First-principles data

## Sb<sub>2</sub>Te<sub>3</sub> in R-3m, No. 166, biaxial ε<sub>∥</sub> = +1.5%, (0001) plane
PBE+D3(BJ) results
remark: without LO-TO splitting
highest-frequency Γ mode without LO–TO splitting: 162 cm⁻¹
expt.: unstrained Sb2Te3 (R-3m): highest zone-centre phonon 166.4 cm⁻¹ (Raman)

## HfSi<sub>3</sub>O<sub>8</sub> in C2, No. 5
PBE+rVV10L+U results
remark: doubtful
directional harmonic mean hole mass ⟨1/m<sub>h</sub>*⟩⁻¹: 3.485 m0

## RuRh<sub>2</sub>CoAl<sub>4</sub> in P4mm, No. 99, biaxial ε<sub>∥</sub> = -0.75%, (001) plane
DFT (PBE) results
average volume per atom: 13.0 Å^3/atom

## vacancy-ordered double perovskite Cs2PtCl6, uniaxially strained by +1% along [111], zero transverse strain
WC results
directional harmonic mean hole mass ⟨1/m<sub>h</sub>*⟩⁻¹: 3.382 m0